{"formula": "GaAlO3(11-20) surface", "sg": "R3c", "case": "7.4 Å slab", "xc": "PBE", "theoretical band gap [eV]": 2.14, "observed": "GaAlO3 (alloy, R-3c): band gap = 6.45 eV (film, XPS energy-loss onset)"}
{"formula": "Pd3P2S8", "sg": "P-3m1", "xc": "PBEsol", "theoretical band gap [eV]": 1.43, "observed": "optical gap = 2.2 eV (trigonal, approximate)"}
{"formula": "PtNiAl2", "sg": "P4/mmm", "case": "(110) surface, 4.2 Å film", "xc": "revPBE", "theoretical band gap [eV]": 0.00}
{"formula": "orthorhombic perovskite BaCeO3(001) surface", "sg": "Pnma", "case": "12.4 Å slab", "xc": "HSE06", "theoretical band gap [eV]": 4.05, "observed": "bulk BaCeO3 (Pnma): optical gap = 3.1 eV (powder, onset of absorption edge, air-annealed, optical transmission)"}